DFT results

compound, space group, system, experiment, method, cohesive energy [eV/atom]
tetragonal carbon dioxide, "P42/mnm, tetragonal", input structure in space group P42/mnm, -, AFQMC, 5.697
rhombohedral COTe, "R3m, rhombohedral", -, -, AFQMC, 4.330
β-quartz GeO2, P6222, -, GeO2 (phase not stated): cohesive energy = 5.01 eV per atom (heats of formation), AFQMC, 4.906
AgNCO, R3m, -, -, AFQMC, 4.688
monoclinic fluorine, "C2/m, monoclinic", -, "F2 (solid, Pm-3n): cohesive energy = 0.867 eV per atom (heat of atomization at melting point)", AFQMC, 0.917
rhombohedral InSbSe2, "R3m, rhombohedral", -, -, AFQMC, 2.963
cubic perovskite cesium magnesium fluoride, -, input structure in space group I4/mcm, -, AFQMC, 4.487
monoclinic TlAsH4, "C2, monoclinic", -, -, AFQMC, 2.123
cubic silicon tetrafluoride, "I-43m, cubic", -, -, AFQMC, 5.040
tetragonal CHN, I4mm, -, -, AFQMC, 4.651
rhombohedral COSe, "R3m, rhombohedral", -, -, AFQMC, 4.633
rhombohedral ordered Ba0.5Sr0.5S0.5Te0.5, "R3m, rhombohedral", -, -, AFQMC, 4.441
anti-La2O3-type magnesium nitride, -, -, Mg3N2 (Ia-3): cohesive energy = 439.58 kcal/mol (0 K), AFQMC, 3.680
rock-salt magnesium sulfide, -, -, cohesive energy = 4.04 eV per atom (with the zero-point energy taken out), AFQMC, 4.021
orthorhombic monochlorosilane, "Cmc21, orthorhombic", -, -, AFQMC, 3.025
RbClF, I4/mmm, -, -, AFQMC, 2.988
cubic barium fluorosilicate, "Fm-3m, cubic", -, -, AFQMC, 5.224
monoclinic CaOF, "C2/m, monoclinic", -, -, AFQMC, 4.981
rhombohedral copper aluminum disulfide, "R-3m, rhombohedral", -, -, AFQMC, 4.223
MgAlAsSe, R3m, -, -, AFQMC, 3.689
CdI2-type silicon disulfide, "P-3m1, trigonal", -, SiS2 (Ibam): cohesive energy = 4.21 eV per atom (heats of formation), AFQMC, 4.264
tetragonal CClN, "I4mm, tetragonal", -, -, AFQMC, 4.217
pyrite-type silica, "Pa-3, cubic", -, "SiO2 (α-quartz, P3121): cohesive energy = 6.3861 eV per atom (0 K)", AFQMC, 5.971
rhombohedral CIN, "R3m, rhombohedral", -, -, AFQMC, 4.044